First-principles data

ordered In₀.₅Ga₀.₅Se (P3̄m1, #164) | PET-OMat-S+D3(BJ) (machine-learned potential) | V/N 27 Å3/atom
Ni3Au2 (R-3m) | EAM (force field) | compression modulus 133 GPa
Fe₅PtNi₄ (P4/mmm, #123), (110) surface plane, 3.6-Å-thick slab | DFT (PBEsol) | computed band gap Eg 0.0 eV
disilver carbonate (P6₃/mmc, #194) | r2SCAN meta-GGA | V/N 14 Å3/atom [experimental value: Ag2CO3 (P21/m): volume = 12.57 Å³/atom (diffraction)]
ScGaO₃ (R3̄, #148), tin-for-scandium substitution, site fraction 1/8 | MACE-MPA-0 (machine-learned potential) | substitution energy E_sub 5.0 eV
CoPt (P2/m), (001) surface, 6.5 Å film | SevenNet-l3i5 (machine-learned potential) | γ_surf 2.0 J/m^2
Ga3PAsSb (P3m1) | DFT (PBE) | compression modulus 57 GPa
CoPdNi (P3m1, #156), silver-for-nickel substitution, dopant: Ag, 25% | DFT (PBEsol) | a-axis lattice constant 2.627 Å | cell parameter along the c axis 6.275 Å | mean distance between the dopant and its 12 nearest neighbours 2.634 Å | relative change in mean atomic volume 4.205 %
CoNiSi₄ (P4/mmm, #123), germanium-for-silicon substitution, dopant: Ge, 6.25% | DFT (PBEsol) | N(E) within ~0.4 eV of EF 0.198 states/eV per atom
Tl₄HF₃, two-dimensional crystal | DFT (PBE) (remark: doubtful: the cell and its end members may not have kept one structure) | enthalpy of mixing from the two-dimensional end members TlF and TlH of the same structure type 4.751 meV atom⁻¹
VGe₂Sb (R3m, #160) | DFT (PBEsol) | lowest optical phonon frequency at Γ (imaginary shown as negative) 86.47 cm^-1
copper diselenide (Pnnm, #58), (100) surface plane, 7.5-Å-thick slab | DFT (PBEsol) | N(E) within ~0.2 eV of EF 0.595 states/eV per atom